Calculated properties

| Crystal | Space group | Case | Functional | Remark | Result | lab value |
|---|---|---|---|---|---|---|
| In2Ge2O7 | Fd-3m | - | PBE0 | - | calculated energy band gap 3.87 eV | In2Ge2O7 (C2/m): band gap = 4.43 eV |
| In4Al2N3P3 | P3m1 | - | PET-OMat-S (machine-learned potential) | - | VRH shear modulus G 30.22 GPa; Young's modulus E in the Hill approximation 81.15 GPa; elastic modulus C11 117.4 GPa; elastic modulus C12 62.97 GPa; elastic modulus C13 63.63 GPa; elastic modulus C33 168.3 GPa | - |
| RhCoRu2Ni2 intermetallic | Cm | 4 GPa | LDA | - | calculated energy band gap 0.00 eV | - |
| TaCo2Ga | P4/mmm | - | SCAN | - | formation enthalpy -0.27 eV atom⁻¹ | - |
| AgCrTe2 (silver chromium telluride) | Cm | - | PBEsol | not the ground state | volume 24.6 Å³/atom | - |
| V2MoO8 (vanadium molybdenum oxide) | Cmm2 | - | r2SCAN | - | electron effective mass 1.01 m₀ | - |
| ordered Sc3Te0.5Se0.5 | Amm2 | +1% isotropic strain within the (001) plane | PBEsol | doubtful: the average over energy may be far from the value at the Fermi level itself, and can even change the other way | near-Fermi-level density of states (DOS, window half-width ≈ 0.2 eV) 1.164 states/eV per atom | - |
| PbMoF6 (lead molybdenum fluoride) | P312 | uniaxial strain ε = +1.5% along [0001] | HSE06 | - | calculated energy band gap 2.09 eV | - |
| Hg2Zn5S5Se2 | R3m | - | PET-OMat-S (machine-learned potential) | without LO-TO splitting | highest optical phonon frequency at Γ 316 cm^-1 | - |
| Np2Rh2Sn intermetallic | P4/mbm | - | optPBE-vdW | - | volume 21.2 Å³/atom | - |
| In2Te3 (indium telluride) | I41md | - | HSE06 | - | calculated minimum vertical band gap 2.072 eV; direction-averaged hole mass mh (harmonic mean) 0.346 m₀ | In2Te3 (F-43m): smallest direct gap = 1.14 eV (298 K); In2Te3 (α, F-43m): hole mass = 1.23 m_e (334 K, Hall effect) |
| BiOF | R-3m | +3% shear strain between [1-100] and [0001] | r²SCANh | - | calculated energy band gap 4.22 eV | BiOF (P4/nmm): optical gap = 3.67 eV (from a Tauc plot for an indirect gap, at an unstated temperature, by diffuse reflectance, on a powder) |
| ordered SrSn0.5Ge0.5P2 | I-4 | - | TASK | - | electron effective mass 0.61 m₀ | - |
| Fe2Pd3 intermetallic | Cmcm | ↑↑↓↓ spin order | LDA | - | net spin moment 0.00 Bohr magnetons per atom | - |
| SrRuTeO6 | P-31c | - | PBEsol+SOC | doubtful: it includes the strain energy of another functional's geometry | total energy with respect to the P312-ordered phase -0.005 meV per atom | - |
| rhodochrosite (MnCO3) | - | uniaxial strain ε = +1% along [0001] | r2SCAN | - | volume 10.3 Å³/atom | unstrained MnCO3 (R-3c): volume = 10.29 Å³/atom (295 K, diffraction) |
| C2H12F6N6Ti | C2/m | - | HSE06+D3(BJ) | - | calculated energy band gap 4.62 eV | - |
| V4TaC5 | I4/m | - | LDA | - | near-Fermi-level density of states (DOS, window half-width ≈ 0.2 eV) 0.556 states/eV per atom | - |
| Ti3C2As | P63/mmc | -3% isotropic strain within the (10-10) plane | HSE06 | - | volume 11.6 Å³/atom | - |
| Ga3B3As4Sb2 | P3m1 | - | HSE06 | - | calculated minimum vertical band gap 0.600 eV | - |
| CH4N2S | P21212 | - | HSE06+D3(BJ) | doubtful | direction-averaged hole mass mh (harmonic mean) 1.799 m₀ | - |
| Hf2Sn3S6Se4 | P3m1 | 3 GPa | LDA | - | direction-averaged hole mass mh (harmonic mean) 0.293 m₀ | - |
| ordered In0.25Ga0.75P0.75Sb0.25 | P3m1 | lattice parameters set to InGa3As3Sb values | PBEsol | - | VRH shear modulus G 33.67 GPa; Young's modulus E in the Hill approximation 80.60 GPa; elastic modulus C11 89.99 GPa; elastic modulus C12 26.26 GPa; elastic modulus C13 13.64 GPa; elastic modulus C33 112.2 GPa | - |
| Nb6Fe7 intermetallic | R-3m | 8 GPa | HISS | - | near-Fermi-level density of states (DOS, window half-width ≈ 0.4 eV) 0.536 states/eV per atom; DOS spin polarization near EF 30.38 %; largest on-site spin moment 2.929 μB | - |